Computed values

Calculations on ZrTiGe2O8 [I-4] (+1.2% biaxial strain in the (001) plane) with DFT (r2SCAN) yield a hole mass (harmonic mean over directions) of 1.034 m_e, an energy relative to the unstrained cell of 4.308 meV/atom and a mean in-plane stress, positive in tension of 5.695 GPa.
Calculations on AlWV2 [P4_2/mmc, tetragonal] with LAK yield a calculated band gap of 0.0 eV.
Calculations on PdPtSi2 [P4/mmm, tetragonal] with DFT (r2SCAN) yield a density of states within about 0.2 eV of the Fermi level of 0.342 states/eV per atom and a mean Fermi velocity of 9.010 10⁵ m/s.
Calculations on Co5Ru3 [Pmm2, orthorhombic] with DFT (r2SCAN) yield a net moment of 0.9 μB per atom.
Calculations on Al6MoNb [P4/mmm, tetragonal] with DFT (r2SCAN) yield a density of states within about 0.2 eV of the Fermi level of 0.417 states/eV per atom.
With DFT (LDA), we obtain for C7H3F2N [P2_1/m, monoclinic] (at 3 GPa) (remark: doubtful) a hole mass (harmonic mean over directions) of 2.395 m_e.
With PET-OMat-S (machine-learned potential), we obtain for YC2 [C2/c, monoclinic] a volume of 14 Å³ per atom. In experiments on YC2 (I4/mmm), the volume is 13.95 Å³/atom (diffraction).
With PET-OMAD-S (machine-learned potential), we obtain for Bi2AgS3Cl [P2_1/m, monoclinic] (-2% (001) biaxial strain) a volume of 22 Å³ per atom. Experiment gives unstrained Bi2AgS3Cl (P21/m) a volume of 23.39 Å³/atom (diffraction).
With DFT (r2SCAN), we obtain for purple gold (Al2Au) (+4.5% shear, axes [001] and [110]) a mean distance to the nearest neighbour of 2.581 Å, a shortest distance from Au to its first shell of neighbours of 2.581 Å and a longest distance from Au to its first shell of neighbours of 2.620 Å.
With DFT (PBEsol), we obtain for a two-dimensional structure of CrCoS2Br2 (uniaxial ε = -2% along the shortest lattice translation) a largest spin moment on one atom of 2.803 μB, an energy relative to the unstrained cell of 3.373 meV/atom and a uniaxial stress, positive in tension of -2.067 N/m.
Calculations on NbSn2 [I4/mcm] with DFT (PBEsol) yield an energy of formation of -0.2 eV per atom.
With DFT (r2SCAN), we obtain for Cs2SeS2 [Cmc2_1, orthorhombic] a volume of 36 Å³ per atom.